compound & space group & case & method & remark & result & observed \\
\hline
CuAl2-type Zr2Fe & - & neutral antisite iron on the zirconium sublattice (Fe_{Zr}), 24-atom cell & r2SCAN+rVV10 & - & D(E) averaged from about 0.4 eV below to about 0.4 eV above EF 1.004 states/eV per atom; DOS spin polarization near EF -6.37 %; total spin moment ms of the cell 4.676 μB; maximum local spin moment 2.832 μB & - \\
Heusler TiAlRu2 & - & neutral missing aluminum atom (v_{Al}), 32-atom cell & DFT (PBEsol) & doubtful & D(E) averaged from about 0.4 eV below to about 0.4 eV above EF 0.830 states/eV per atom & - \\
YSc2InN4(100) surface & I-4m2, #119 & 11.6 Å film & RPBE & - & ionization potential 3.29 eV & - \\
ScInN2 & C2/m & - & DFT (PBEsol) & - & average volume per atom 11.8 Å3/atom & - \\
rock salt tin(II) telluride & Fm-3m, #225 & aluminum-for-tin substitution (Al_{Sn}), 1 in 16 & DFT (PBEsol) & doubtful & energy of substitution 0.37 eV & - \\
AlBN2(010) surface & Cm, #8 & 8.2 Å film & DFT (PBE) & - & EA 2.74 eV & - \\
Hf2TiSe6 & R-3, #148 & - & DFT-LDA & doubtful & D(E) averaged from about 0.2 eV below to about 0.2 eV above EF 0.174 states/eV per atom & - \\
ordered InTe0.5Se0.5 & P3m1, #156 & sheet, 1 layer & r2SCAN+D3(BJ) & doubtful & ionization potential 5.91 eV & - \\
As2Se3 & P21/c & - & PBE+D3(BJ) & - & average spacing between neighboring layers 4.852 Å & - \\
anatase titanium dioxide(110) surface & I41/amd, #141 & 6.7 Å film & DFT (PBEsol) & - & ionization potential 6.54 eV & TiO2 (anatase, I41/amd): ionisation energy 7.3 eV (valence band maximum relative to vacuum) \\
AuCuSn2(010) surface & Imm2, #44 & 15.8 Å film & MACE-MPA-0 (machine-learned potential) & - & surface energy 0.76 J m⁻² & - \\
Ba2ZrSnO6 & P4/mmm, #123 & - & DFT (PBE) & - & unit cell dimension a 4.224 Å; c 8.375 Å; density ρ 6.451 g/cm³; mean nearest-neighbour (NN) spacing 2.270 Å; mean nearest-neighbour (NN) distance of zirconium for a coordination number of 6 2.111 Å & - \\
Nb6Si2CN3 & Amm2, #38 & - & r2SCAN meta-GGA & doubtful: the cell and its end members may not have kept one structure & excess enthalpy over a mechanical mixture of Amm2 Nb2CN and Amm2 Nb2SiN 164.9 meV per atom & - \\
Pd3B & Pnma, #62 & carbon-for-boron substitution (C_{B}), 25% C & DFT (PBEsol) & - & unit cell dimension a 5.420 Å; b lattice parameter 7.569 Å; c 4.837 Å; mean dopant–neighbour distance over the 6 closest atoms 2.123 Å; ΔV_atom/V_atom -0.070 % & - \\
Nb2MoCo9 & R3m, #160 & - & SevenNet-l3i5 (machine-learned potential) & - & single-crystal elastic constant C44 52.47 GPa; highest Gamma-point phonon wavenumber of the calculated cell 285.7 cm-1 & - \\
CuZnS2(11-20) surface & P3m1, #156 & 7.5 Å film & r2SCAN meta-GGA & - & D(E) averaged from about 0.2 eV below to about 0.2 eV above EF 0.449 states/eV per atom & - \\
indium arsenide & - & - & DFT (PBE) & doubtful & Voigt–Reuss–Hill shear modulus 22.09 GPa; Young's modulus (Voigt–Reuss–Hill average) 57.51 GPa; single-crystal elastic constant C11 67.59 GPa; single-crystal elastic constant C12 38.67 GPa; single-crystal elastic constant C44 29.35 GPa; Hill-averaged Poisson ratio 0.302 & shear modulus 28 GPa, Young's modulus 74 GPa, C11 83.3 GPa, C12 45.26 GPa, C44 39.5 GPa (single crystal, 293 K, ultrasonic), Poisson's ratio 0.282 (isotropic average of measured elastic constants) \\
Al2GaSe2S & Cm, #8 & - & PBE+D3(BJ) & - & calculated energy band gap 1.22 eV & - \\
Cu2NI(100) surface & C2, #5 & 9.3 Å film & RPBE & - & EA 5.55 eV & - \\
ordered Si2.5Ge0.5N4 & Pm, #6 & neutral fluorine in an interstitial position (F_{i}), 28-atom cell & DFT (PBEsol) & doubtful: the cell isn't fully relaxed & calculated width of the largest electronic gap close to EF 4.051 eV; calculated E_gap (HOMO-LUMO) 0.000 eV & - \\
AgInSTe & R3m, #160 & neutral antisite silver on the sulfur sublattice (Ag_{S}), 28-atom cell, from the pure elements & MACE-MPA-0 (machine-learned potential) & - & E_form 1.31 eV & - \\
AlNbO4 & Pnc2 & (010) surface, 4.6 Å film & r2SCAN meta-GGA & - & EA 4.76 eV & - \\
ordered In0.5Ga0.5S0.5Se0.5 & R3m, #160 & sheet, 1 layer & HSE06@PBE & - & calculated lowest direct band-gap energy E_dir 2.126 eV & - \\
Hf4AuZn(100) surface & C2/m, #12 & 5.7 Å film & PET-OMat-S (machine-learned potential) & - & surface energy 2.21 J m⁻² & - \\